At the HSE06 level, Al₅As₃Se₃ (space group Pmm2, orthorhombic) (pressure: 1.5 GPa) shows a longest distance from As to its first shell of neighbours of 2.447 Å and a change in volume of -2.731 %.

According to TM, Zr₂WGe₆ (space group C222, orthorhombic) (remark: doubtful: the cell isn't fully relaxed) has a density of states within about 0.2 eV of the Fermi level of 0.265 states/eV per atom.

According to LDA, Mg2ScBiO6 (space group R3) has a mean electron effective mass of 0.50 m_e.

At the PBEsol+DMFT level, NiCuIn (space group Imma, orthorhombic) (pressure: 4.5 GPa) shows a largest lasting moment of a d shell in the paramagnet of 0.077 μB, a largest instantaneous moment of a d shell of 0.980 μB and a mass enhancement of the quasiparticles of 1.305.

At the r2SCAN level, Sn2Cd2S3Se (space group P4/mmm) shows a volume of 23.0 Å³/atom.

According to MACE-MPA-0 (machine-learned potential), Rb₂K₂Zn₂SnSi (space group Amm2, orthorhombic) has a bulk modulus of 13 GPa.

At the r2SCAN level, TiHf₂TaSi₄ (space group Pmmm, orthorhombic) shows a longest distance from Hf to its first shell of neighbours of 3.041 Å.

At the PET-MAD-S 1.6+D3(BJ) (machine-learned potential) level, HgZnSSe (space group R3m, rhombohedral) ((0001) plane strained biaxially by -3%) shows a lowest optical phonon at the zone centre (negative if imaginary) of 23.77 cm⁻¹.

According to EAM (force field), PtTi (space group C2/m, monoclinic) has a volume of 16.1 Å³/atom. Experimentally, PtTi (Pm-3m) has a volume of 16.26 Å³/atom (diffraction).

According to MACE-MPA-0 (machine-learned potential), Co₆Sn₅Al (space group Cmmm, orthorhombic) (remark: without LO-TO splitting) has a highest zone-center phonon frequency of 259 cm-1.

According to OFR2, MgSc₂Ir (space group P4/mmm, tetragonal) has a calculated band gap of 0.00 eV.

At the r2SCAN level, La₄Ni₈AgHgSb₆ (space group I4̄2m, tetragonal) shows a formation energy of -0.67 eV/atom.

According to LDA, MoCr₄Al (space group F4̄3m, cubic) (uniaxial [110] strain of +1.5%) has a calculated band gap of 0.00 eV.

According to HSE06, chalcopyrite CdSnP₂ ((100) plane strained biaxially by -2%) has a volume of 25.0 Å³/atom.

According to MACE-MPA-0 (machine-learned potential), ZrMnGe (space group I4/mmm, tetragonal) has an elastic constant C44 of 59.98 GPa, a Poisson's ratio (Hill average) of 0.249, a longitudinal speed of sound in a polycrystal of 5.259 km/s, a transverse speed of sound in a polycrystal of 3.042 km/s and an elastic Debye temperature of 392.4 K.

At the r2SCAN level, Hg2SnS2Te (space group I4/mmm) shows a density of 7.847 g/cm³, a mean distance to the nearest neighbour of 2.647 Å, a lattice constant a of 4.284 Å, a lattice constant c of 16.41 Å and a mean distance from the Hg site to its 6 nearest neighbours of 2.932 Å.

At the TASK level, LuCuO2 (space group R-3m) (-2.4% uniaxial strain along [1-100], other dimensions held) shows a calculated smallest direct gap of 3.614 eV.

At the optB88-vdW level, TaSn2S3Se3 (space group P3m1) (on the lattice of TaPt2S3Se3) shows a calculated band gap of 0.00 eV.

At the PET-OMAD-S+D3(BJ) (machine-learned potential) level, SrTl₂P₂ (space group P6₃/mmc, hexagonal) (remark: without LO-TO splitting) shows a highest zone-center phonon frequency of 254 cm-1.

At the PBEsol level, Ca₃In₂O₆ (space group I4/mmm, tetragonal) (pressure: 3 GPa) shows a calculated band gap of 1.08 eV.

According to PBEsol, Fe₃PtNi₁₂ (space group P4/mmm, tetragonal) has a formation energy of -0.07 eV/atom.

At the PET-OMat-S (machine-learned potential) level, Co₂LiSi (space group Fm3̄m, cubic) shows a shear modulus (Hill average) of 112.9 GPa, a Young's modulus (Hill average) of 277.1 GPa, an elastic constant C11 of 299.5 GPa, an elastic constant C12 of 104.1 GPa, an elastic constant C44 of 124.4 GPa and a Poisson's ratio (Hill average) of 0.227.

According to SOGGA11, Pb2CdSnSe2S2 (space group Pm) has a volume of 25.0 Å³/atom.

According to PBEsol, BaCu₂SiSe₄ (space group I222, orthorhombic) (uniaxial [100] strain of -0.8%) has an energy relative to the unstrained cell of 0.322 meV/atom and a uniaxial stress, positive in tension of -0.479 GPa.

According to PBEsol, HfWSeTe₃ (space group Pm, monoclinic) (remark: doubtful: it includes the strain energy of another functional's geometry) has a formation energy of -0.39 eV/atom.

At the rev-vdW-DF2 level, In3B3N4P2 (space group Amm2) (at 15 GPa) shows a density of states within about 0.4 eV of the Fermi level of 0.235 states/eV per atom.

According to PET-OMAD-S (machine-learned potential), Be₃HgS₄ (space group P4̄3m, cubic) has a bulk modulus of 86 GPa.

According to PBEsol, LaPtNiIn₂ (space group P4/nmm, tetragonal) (remark: doubtful) has a density of states within about 0.2 eV of the Fermi level of 0.752 states/eV per atom.

According to PBEsol, ZnIn₅ (space group Cmmm, orthorhombic) (remark: without LO-TO splitting) has a highest zone-center phonon frequency of 120 cm-1.

According to r2SCAN, In₃Al₂P₃As₂ (space group Cm, monoclinic) has a volume of 24.4 Å³/atom.

According to BEEF-vdW, Zr₂Ru₃IrSi₂Ge (space group Amm2, orthorhombic) has a volume of 15.5 Å³/atom.

According to PBEsol+DMFT, Hf₃TaFe₄ (space group P4/mmm, tetragonal) has a largest lasting moment of a d shell in the paramagnet of 0.452 μB, a largest instantaneous moment of a d shell of 1.722 μB and a mass enhancement of the quasiparticles of 1.579.